Computed values

* Hf₂InB₂ [Cmmm, orthorhombic], (1 1 0) surface plane, 12.1 Å film: PBEsol theoretical VBM–CBM gap 0.00 eV
* CrAg₃S₄ [Fmm2, orthorhombic]: r2SCAN theoretical VBM–CBM gap 0.00 eV
* TlCrOsO₆ [P312, trigonal], (112̄0) surface plane, 7.6 Å film: HSE06 theoretical VBM–CBM gap 0.95 eV
* Zr2MoN3 [C2/m]: r2SCAN theoretical VBM–CBM gap 0.00 eV
* D1a MoNi₄, (1 0 1) surface plane, 11.9 Å film: HISS+SOC theoretical VBM–CBM gap 0.00 eV; vs lab value: bulk MoNi4 (I4/m): band gap = 0 eV (metallic, no gap)
* CaSc₂In₃ [P4/mmm, tetragonal], (1 1 0) surface plane, 10.1 Å film: HSE12s theoretical VBM–CBM gap 0.00 eV
* La₂NSeF [C2/m, monoclinic]: HSE06 theoretical VBM–CBM gap 3.02 eV
* Ba2Mg6In [C2/m], (100) surface, 21.2 Å film: HSE06 theoretical VBM–CBM gap 0.00 eV
* Pb₃Sn₂Se₂Te₃ [R3m, rhombohedral], (112̄0) surface plane, 6.6 Å film: HSEsol theoretical VBM–CBM gap 0.87 eV
* FeCoSi, (010) slab, about 7 Å thick, with Zr for the outermost Co: HSE06 theoretical VBM–CBM gap 0.00 eV
* RbAgHgTe₂ [C2/m, monoclinic], (1 0 0) surface plane, 20.6 Å film: LDA theoretical VBM–CBM gap 0.20 eV
* Ca₃MgTi₄O₁₂ [Pm, monoclinic]: r2SCAN theoretical VBM–CBM gap 2.86 eV
* GaAl4Sb5 [I-4m2], (100) surface, 8.7 Å film: HSE03 theoretical VBM–CBM gap 1.14 eV; vs lab value: Al0.8Ga0.2Sb (alloy, F-43m): band gap = 1.49 eV (300 K, cast ingot, p-type 8.6e17 to 2.8e18 cm-3, optical)
* Pd₄Au₄Bi [I4/mmm, tetragonal]: HSE06 theoretical VBM–CBM gap 0.00 eV
* SnS [Cmc2₁, orthorhombic]: LDA theoretical VBM–CBM gap 0.84 eV; vs lab value: SnS (orthorhombic, Pnma): band gap = 1.07 eV (ceramic)
* Sc₅ZrIn₄ [P4/mmm, tetragonal], (1 1 0) surface plane, 9.3 Å film: HSE12s theoretical VBM–CBM gap 0.00 eV
* Tl₂Cu₂SnSe₄ [Fmm2, orthorhombic]: HISS theoretical VBM–CBM gap 1.13 eV
* TaGeSb, (100) film, about 7 Å thick (on the ordered crystal's own axes), with Nb for the outermost Ta: LDA theoretical VBM–CBM gap 0.00 eV
* PtCu4, (001) film, about 7 Å thick, with Fe for the outermost Cu: PBEsol+DMFT theoretical VBM–CBM gap 0.00 eV
* ordered Cs₁.₅Rb₀.₅PtBi₂ [Amm2, orthorhombic]: GW (G0W0@r²SCAN) theoretical VBM–CBM gap 0.87 eV
* BaPbI [R-3m]: MVS theoretical VBM–CBM gap 0.00 eV
* SmTl [Pm-3m], (110) surface, 5.5 Å film: PBEsol theoretical VBM–CBM gap 0.00 eV
* ScPt₄Al₃ [R3̄m, rhombohedral], (112̄0) surface plane, 4.3 Å film: HSE06 theoretical VBM–CBM gap 0.00 eV
* AlBNP [P3m1, trigonal], (112̄0) surface plane, 4.7 Å film: HSE06 theoretical VBM–CBM gap 2.28 eV